LDA run on WMoO2S2 (P-6m2), external pressure of 4 GPa finished: atomic volume = 13.2 Å³/atom
GGA-PBE run on CuSbSe2 (R3m), external pressure of 1 GPa (remark: doubtful) finished: lattice parameter c = 21.43 angstrom
GGA-PBE run on Y3Ti2AlO9 (P-3m1), keeping the La3Ti2AlO9 lattice finished: average nearest-neighbor distance = 2.046 angstrom, mean Y-site bond distance (CN = 12) = 2.770 angstrom
GW (G₀W₀@PBE) run on zinc-blende BP, -4.5% biaxial strain in (111), no Poisson relaxation finished: calculated bandgap = 1.38 eV; vs experiment: unstrained BP (zinc blende, F-43m): band gap 2.0 eV
rSCAN run on K2NiF4-type Sr2MnO4 finished: magnetic moment = 0.00 Bohr magnetons per atom
GW (G₀W₀@PBE) run on BN (Fmm2), (010) biaxial strain, ε = +2.4% finished: calculated Eg^dir = 5.969 eV; vs experiment: BN (hexagonal (layered), P63/mmc): smallest direct gap 6.42 eV (film, 300 K, photocurrent excitation spectroscopy)
r²SCAN+SOC run on HfO2 (P42/nmc) finished: atomic volume = 11.1 Å³/atom; vs experiment: HfO2 (P21/c): volume 11.53 Å³/atom (diffraction)
PET-OMat-S (machine-learned potential) run on TiWTe8 (P422) finished: C44 = 11.23 GPa
GGA-PBE run on Pb2SbVO6 (Amm2), +1.5% biaxial strain in the (100) plane finished: first-shell V bond distance (max.) = 1.768 angstrom, strain along the (100) plane normal = -0.576 %
MACE-MPA-0 (machine-learned potential) run on ScIn2Ga3N6 (P31m) finished: formation energy = -0.47 eV/atom
PET-OMat-S (machine-learned potential) run on Sr2Zn5Cd5 (P-6m2) finished: frequency of the lowest Γ-point optical mode (negative values denote imaginary frequencies) = 15.65 cm-1
AM05 run on SrCd2Sb2 (P-3m1) finished: atomic volume = 30.0 Å³/atom; vs experiment: volume 30.04 Å³/atom (diffraction)
LDA run on PtO2, 2D slab, strained +1.6% along both in-plane axes finished: frequency of the lowest Γ-point optical mode (negative values denote imaginary frequencies) = 494.4 cm-1
MACE-MPA-0 (machine-learned potential) run on NiBi4 (P4/nbm) finished: C44 = 3.29 GPa
r²SCAN+rVV10 run on Al2PAs (P-4m2), uniaxial strain ε = +2% along [110] finished: calculated Eg^dir = 1.656 eV
LDA run on Nb3MoO6 (R3) (remark: doubtful: it includes the strain energy of another functional's geometry) finished: formation energy = -2.45 eV/atom